Calculated properties

[LDA] CoVO4 (Cmmm, No. 65): formation enthalpy = -2.13 eV per atom
[HSE06@PBE] monoclinic LiBO2: calculated electronic band gap = 7.56 eV [lab value: optical gap = 7.56 eV (vacuum-UV transmission cutoff)]
[GW (G₀W₀@PBE)] ordered Al0.5Ga1.5O3 (Cm, No. 8), +2% isotropic strain within the (010) plane: calculated electronic band gap = 4.44 eV [lab value: Al0.5Ga1.5O3 (alloy, monoclinic beta, C2/m): band gap = 5.15 eV (film, XPS energy loss onset)]
[PBE] ordered Cd0.25Hg0.75S0.25Te0.75 (Pmm2, No. 25), +2.25% strain applied along the [100] axis (remark: without LO-TO splitting): highest phonon wavenumber at q = 0 (without LO–TO splitting) = 215 cm⁻¹